With r2SCAN+D4, we obtain for rock-salt potassium iodide an enthalpy of formation of -1.70 eV atom⁻¹. In experiments on KI (Fm-3m), the formation enthalpy is -330 kJ/mol (298 K, thermochemical table).